Calculated properties

We ran MS-B86bl on Ag1 Sc1 Se2 (space group P-421m, no. 113) (remark: doubtful: it includes the strain energy of another functional's geometry) and found that its formation energy is -1.06 eV/atom. When Hf1 O8 Si2 Zr1 (space group P-42m, no. 111) is calculated with RPA@r2SCAN, the formation energy is -2.80 eV/atom. We ran r2SCAN meta-GGA on ZrNbAg6 (space group Amm2) and found that its formation energy is 0.22 eV/atom. We ran r2SCAN meta-GGA on CdCrRh2 (space group P4/mmm) (remark: doubtful: a missing or small moment may come from starting with too little spin, or none) and found that its formation energy is -0.03 eV/atom. We ran MACE-MPA-0 (machine-learned potential) on ZrTe (space group P-6m2) and found that its formation energy is -0.88 eV/atom. We ran r2SCAN meta-GGA on Ga3 Nb2 Si1 (space group Fddd, no. 70) and found that its formation energy is -0.25 eV/atom. When TaRuAl (space group Amm2) is calculated with GGA-PBEsol, the formation energy is -0.33 eV/atom. We ran HSE06 hybrid DFT on Sr2AgCd (space group P21/m) and found that its formation energy is -0.27 eV/atom. When Ga2 Hg1 Mn1 Sr1 (space group P4/mmm, no. 123) is calculated with GGA-PBEsol, the formation energy is -0.20 eV/atom. When Al3 Co2 (space group I4/mmm, no. 139) is calculated with HSE06 hybrid DFT (remark: doubtful: it includes the strain energy of another functional's geometry), the formation energy is -0.47 eV/atom. We ran MS-B86bl on In5GaAlAs7 (space group R3m) (remark: doubtful: it includes the strain energy of another functional's geometry) and found that its formation energy is -0.06 eV/atom. When In5Sn2 (space group C2/m) is calculated with MACE-MPA-0 (machine-learned potential) (remark: doubtful: it relaxed to a cell whose proportions differ from the given one's by over 8%), the formation energy is 0.01 eV/atom. When Ag1 C8 Cu1 P6 (space group Cm, no. 8) is calculated with DFT-LDA (remark: doubtful: it includes the strain energy of another functional's geometry), the formation energy is 1.18 eV/atom. When Pt3 Ru1 Si4 Sr2 (space group P-4m2, no. 115) is calculated with GGA-PBEsol, the formation energy is -0.92 eV/atom. We ran HSE06 hybrid DFT on Ag6 Al1 Ga1 Mg8 (space group I4/mmm, no. 139) and found that its formation energy is -0.18 eV/atom. When Co4 Fe1 Pd1 (space group Cm, no. 8) is calculated with MACE-MPA-0 (machine-learned potential), the formation energy is 0.07 eV/atom. When Mo3 Nb1 S7 Se1 (space group P3m1, no. 156) is calculated with DFT-LDA (remark: doubtful: it includes the strain energy of another functional's geometry), the formation energy is -1.06 eV/atom. We ran GGA-PBEsol on Sn3Ge7Si2 (space group Cm) and found that its formation energy is 0.08 eV/atom. When S2 Sm1 (space group P4/nmm, no. 129) is calculated with r2SCAN+D3(BJ) (remark: doubtful: it includes the strain energy of another functional's geometry), the formation energy is -1.91 eV/atom. When Pb1 Sn1 Te2 (space group Amm2, no. 38) is calculated with rev-vdW-DF2, the formation energy is -0.31 eV/atom. When O1 Sr1 (space group P63/mmc, no. 194) is calculated with MACE-MPA-0 (machine-learned potential), the formation energy is -2.81 eV/atom. As measured, O1 Sr1 (Fm-3m) has a formation enthalpy of -592 kJ/mol, or -3.068 eV/atom (298 K, Kubaschewski thermochemical tables). We ran GGA-PBEsol on Cd1 K1 Mg3 P3 (space group Pmm2, no. 25) and found that its formation energy is -0.51 eV/atom. When Mg1 Pd2 Sr1 Zn1 (space group I-4m2, no. 119) is calculated with PET-MAD-S 1.6 (machine-learned potential), the formation energy is -0.61 eV/atom. We ran r2SCAN meta-GGA on Ga1 In1 Li2 Se2 Te2 (space group P1, no. 1) (remark: doubtful: it includes the strain energy of another functional's geometry) and found that its formation energy is -0.86 eV/atom. When Ga2 Te5 (space group C2/c, no. 15) is calculated with r2SCAN+rVV10, the formation energy is -0.28 eV/atom. When Al3 Co1 Nb2 (space group R-3m, no. 166) is calculated with GGA-PBEsol, the formation energy is -0.44 eV/atom. When Ge4 Mn1 Se5 (space group I4, no. 79) is calculated with r2SCAN meta-GGA (remark: not the ground state), the formation energy is -0.29 eV/atom. We ran PET-OMat-S (machine-learned potential) on In2 Zr3 (space group R-3m, no. 166) and found that its formation energy is -0.21 eV/atom. We ran r2SCAN meta-GGA on Lu3 Ru4 Zr1 (space group C2/m, no. 12) and found that its formation energy is -0.56 eV/atom. We ran TM on Mn3 Ni1 (space group I4/mmm, no. 139) (remark: doubtful: it includes the strain energy of another functional's geometry) and found that its formation energy is -0.05 eV/atom. When Au2 Br5 K3 (space group I4/mmm, no. 139) is calculated with MACE-MPA-0 (machine-learned potential), the formation energy is -1.04 eV/atom. We ran r2SCAN+D3(BJ) on Hf1 Nb2 Se2 Te6 Ti1 (space group P1, no. 1) and found that its formation energy is -0.79 eV/atom.